Computed values

formula & space group & case & theory & remark & result & measured \\
\hline
In2CS & R3m & - & PBEsol & - & volume 20.6 Å^3/atom & - \\
TiBiFe2O6 & R3 & - & r²SCAN & - & electronic density of states near the Fermi level (within about 0.2 eV) 0.701 states/eV per atom; largest on-site spin moment 3.789 μB & - \\
Mg2ZnO3 & Immm & +3% biaxial strain in the (001) plane & PBEsol & doubtful & mh* (harmonic average over directions) 2.463 m0 & - \\
Cs3RbCr2O5 & Cm & - & r²SCAN & - & net spin moment 0.55 μ_B/atom & - \\
Ge2As2STe4 & Cm & - & r²SCAN & - & volume 28.4 Å^3/atom & - \\
GeSc2SeTe3 & - & 2D form, biaxial in-plane strain ε = -0.5% & rev-vdW-DF2 & doubtful & conduction band minimum below the vacuum level 4.86 eV & - \\
PdPb2 & I4/mcm & ε_[001] = -1.5%, uniaxial & r²SCAN & - & volume 23.6 Å^3/atom & unstrained PdPb2 (I4/mcm): volume = 22.95 Å³/atom (diffraction) \\
Mo4SSe7 & Pm & (001) in-plane biaxial strain of -3% & PBE+D3(BJ) & doubtful & mh* (harmonic average over directions) 1.246 m0 & - \\